First-principles data

Crystal, Space group, System, Functional, Atomic volume [A^3/atom], measured
Rh2Co4Ni, Imm2, -, PET-OMat-S (machine-learned potential), 12, -
MgCd4S5, I-4, -, r²SCAN, 25, -
AsSbSe2Te, P2/m, -, PBE+D3(BJ), 26, -
TiNi15Al4, P4/mmm, +0.75% biaxial strain in the (110) plane, EAM (force field), 12, -
Si2GeSn, P3m1, +0.5% uniaxial strain along [0001], r²SCAN, 24, -
Nb2Mn2BaO9, Cmc21, -, PBE+U, 14, -
cubic manganese hexafluorozirconate, Fm-3m, -, GGA-PBE, 18, -
indium sesquioxide, R-3, -, GGA-PBE, 14, In2O3 (R-3c): volume = 12.61 Å³/atom (diffraction)